Calculated properties

rhombohedral Ag$_{2}$AuSn$_{4}$ [R$\bar{3}$m, #166], at 2.5 gigapascals / PET-OMat-S (machine-learned potential) / cell volume per atom 24.0 Å³/atom
monoclinic SnPtO$_{4}$ [P2/m, #10] / WC / cell volume per atom 11.6 Å³/atom
trigonal ZnGa$_{2}$S$_{4}$ (zinc thiogallate) [P$\bar{3}$m1, #164], at 8 gigapascals / rev-vdW-DF2 / cell volume per atom 18.0 Å³/atom
orthorhombic Ti$_{2}$Pt$_{3}$ [Cmcm, #63], +1.6% [001] uniaxial strain / DFT-PBEsol / cell volume per atom 15.4 Å³/atom
NbNi3Ge2 [P63/mmc] / PET-OMat-S (machine-learned potential) / cell volume per atom 13.2 Å³/atom
monoclinic MnF$_{3}$ (manganese(III) fluoride) [C2/c, #15], parallel magnetic moments / WC / cell volume per atom 12.6 Å³/atom [expt.: MnF3 (C2/c): volume 12.55 Å³/atom (diffraction)]
Ta7Ni [I4/mmm], at 4.5 GPa / EAM (force field) / cell volume per atom 16.7 Å³/atom
L10 CoPd / DFT-PBEsol / cell volume per atom 12.7 Å³/atom
tetragonal Hg$_{2}$Be$_{5}$S$_{7}$ [I$\bar{4}$m2, #119] / DFT-PBEsol / cell volume per atom 16.9 Å³/atom
rhombohedral In$_{3}$Te$_{4}$ [R$\bar{3}$m, #166], +1.6% [1$\bar{1}$00] uniaxial strain / r²SCAN+D3(BJ) / cell volume per atom 31.2 Å³/atom
orthorhombic HfNb$_{2}$P [Cmcm, #63], at 5 gigapascals / MACE-MPA-0 (machine-learned potential) / cell volume per atom 16.8 Å³/atom
trigonal Ba$_{2}$Al$_{3}$InO$_{8}$ [P3, #143] / DFT-r2SCAN / cell volume per atom 15.9 Å³/atom
trigonal Li$_{2}$HfF$_{6}$ (lithium hexafluorohafnate) [P312, #149] / MACE-MPA-0 (machine-learned potential) / cell volume per atom 12.2 Å³/atom [expt.: Li2HfF6 (P-31m): volume 11.06 Å³/atom (293 K, diffraction)]
rhombohedral Ge$_{3}$Te$_{4}$ [R$\bar{3}$m, #166], at 4 gigapascals / rev-vdW-DF2 / cell volume per atom 25.5 Å³/atom
rhombohedral Ti$_{2}$Mo$_{2}$C$_{3}$N [R$\bar{3}$m, #166] / MACE-MPA-0 (machine-learned potential) / cell volume per atom 10.1 Å³/atom
Cs2SF2Br4 [I4/mmm] / DFT-HSE06 / cell volume per atom 33.6 Å³/atom
monoclinic ordered BeCl$_{1.5}$I$_{0.5}$ [Cm, #8] / MACE-MPA-0+D3(BJ) (machine-learned potential) / cell volume per atom 26.5 Å³/atom
Cu2SnS3 [Cc] / PET-OMAD-S (machine-learned potential) / cell volume per atom 19.5 Å³/atom [expt.: volume 20.11 Å³/atom (diffraction)]
orthorhombic In$_{2}$GaAlN$_{4}$ [Imm2, #44], -1% (001) biaxial strain / DFT-PBEsol / cell volume per atom 13.2 Å³/atom
orthorhombic Mg$_{3}$PdAu$_{5}$Zn$_{3}$ [Imm2, #44], +0.5% [100] uniaxial strain / DFT-HSE06 / cell volume per atom 16.4 Å³/atom
SrGaTaSe5 [C2/c] / vdW-DF-cx / cell volume per atom 26.4 Å³/atom
tetragonal Li$_{2}$EuGeS$_{4}$ [I$\bar{4}$2m, #121], +1.5% (100) biaxial strain / DFT-PBEsol / cell volume per atom 20.0 Å³/atom
hexagonal NaMg$_{5}$ [P6/mmm, #191] / vdW-DF3-opt2 / cell volume per atom 26.8 Å³/atom
triclinic ordered Sr$_{0.25}$Ca$_{1.75}$Ni [P1, #1], +1.5% (100) biaxial strain / DFT-PBEsol / cell volume per atom 29.0 Å³/atom
GdYO4 [Cm] / DFT-r2SCAN / cell volume per atom 13.1 Å³/atom
hexagonal Zr$_{5}$Sb$_{4}$ [P6$_{3}$/mcm, #193] / PET-OMAD-S (machine-learned potential) / cell volume per atom 21.5 Å³/atom
Sr2Cu2O5 [Pbam] / DFT-PBEsol / cell volume per atom 12.1 Å³/atom
Ag6GeSO8 [I41/amd], +0.5% biaxial strain in the (001) plane / DFT-PBEsol / cell volume per atom 13.6 Å³/atom [expt.: unstrained Ag6GeSO8 (I41/amd): volume 14.42 Å³/atom (diffraction)]
Hf2NbS5Te [Cm], -1.5% uniaxial strain along [100] / r²SCAN+D3(BJ) / cell volume per atom 22.5 Å³/atom
Pt6Zn3Al2Ga [Cmmm] / PET-OMat-S (machine-learned potential) / cell volume per atom 14.7 Å³/atom
hexagonal Ta$_{4}$MgC$_{2}$As [P$\bar{6}$m2, #187] / DFT-HSE06 / cell volume per atom 14.9 Å³/atom
hexagonal GdF$_{3}$ (gadolinium fluoride) [P6$_{3}$/mmc, #194] / DFT-PBEsol / cell volume per atom 11.9 Å³/atom